Calculated properties

PET-OMat-S (machine-learned potential) gives Zr4Ge3Sn (space group P3m1) (+1.2% biaxial strain in the (0001) plane) a cell volume per atom of 22.6 Å3/atom.
DFT-PBE gives V2SiN2S2 (space group P-6m2) ((0001) biaxial strain, ε = -1.6%) an energy difference ΔE with respect to the unstrained lattice of 9.671 meV/atom and a half-trace of the in-plane stress tensor (compression negative) of -8.369 GPa.
MEAM (force field) gives Fe5Ni intermetallic (space group R-3m) ((11-20) biaxial strain, ε = -1.6%) a cell volume per atom of 13.4 Å3/atom.
DFT-PBE gives SrPdF4 (space group I4/mcm) (on the lattice of BaPdF4) a me* of 1.99 m0.
mBJ predicts that InGaAlAs3 (space group P3m1) has a hole effective mass (harmonic mean over directions) of 0.215 m0.
DFT-PBEsol gives Na3MnCPO7 (space group P21/m) (-1.6% uniaxial strain along [010]) a cell volume per atom of 11.9 Å3/atom. Experimentally, unstrained Na3MnCPO7 (P21/m) has a volume of 12.01 Å³/atom (300 K, diffraction).
PET-OMAD-S (machine-learned potential) predicts that cubic perovskite calcium tin oxide has a cell volume per atom of 13.0 Å3/atom. As measured, it has a volume of 10.97 Å³/atom (diffraction).
DFT-PBE predicts that cubic perovskite strontium titanium oxide (+0.8% [111] uniaxial strain) has an energy difference ΔE with respect to the unstrained lattice of 0.544 meV/atom and a σ (uniaxial, tension positive) of 2.133 GPa.